Simulation summary

Crystal	Space group	measured	Theory	Result
tetragonal AcVO4	I4_1/a	-	HSE06	calculated smallest direct band-gap energy E_g,dir 4.92 eV; bandgap calculated with spin–orbit coupling (SOC) 4.87 eV
rhombohedral Ge9Si8	R-3m	-	HSE06	calculated smallest direct band-gap energy E_g,dir 1.59 eV; mass density 3.47 g/cm^3
Zn9B2N8	P213	-	HSE06	calculated smallest direct band-gap energy E_g,dir 1.74 eV
monoclinic AgCdBeAlS4	Pc	-	HSE06	calculated smallest direct band-gap energy E_g,dir 3.39 eV
tetragonal RbLiO	P4/nmm	-	HSE06	calculated smallest direct band-gap energy E_g,dir 3.61 eV
orthorhombic Ag2CdGeS4	Pna2_1	band gap = 2.32 eV (UV/vis/NIR diffuse reflectance), optical gap = 2.32 eV (at an unstated temperature, by diffuse reflectance spectroscopy), density = 4.827 g/cm³ (orthorhombic, Pna2_1, X-ray density)	r²SCANh	calculated smallest direct band-gap energy E_g,dir 2.00 eV; bandgap calculated with spin–orbit coupling (SOC) 1.98 eV; mass density 4.77 g/cm^3; energy relative to competing phases -15 meV/atom
In15B2As15S62F2	P1	-	HSE06	calculated smallest direct band-gap energy E_g,dir 2.49 eV
rhombohedral W3TeSe5	R3m	-	HSE06	calculated smallest direct band-gap energy E_g,dir 1.45 eV; bandgap calculated with spin–orbit coupling (SOC) 1.12 eV